With DFT (r2SCAN), we obtain for Ca2Ag9Al8 [R-3m] a calculated density of 6.04 g/cm³, a cohesive energy per atom of 3.26 eV atom⁻¹ and an electronic density of states at the Fermi level N(EF) of 0.36 per eV per atom.

With diffusion Monte Carlo on cohesion (with LDA's fixed nodes), we obtain for LaHI2 [P6_3/mmc, No. 194] a DMC cohesive energy of 3.90 eV atom⁻¹.

With hybrid DFT (HSE06), we obtain for PbV3O6(PO4) [Pna2_1, No. 33] an E_form of -2.34 eV atom⁻¹.

Measurements on SiO2 (P3121) find a volume of 12.56 Å³/atom (diffraction). With DFT (r2SCAN), we obtain for SiO2 [I-42d] a volume per atom of 14.1 Å^3/atom.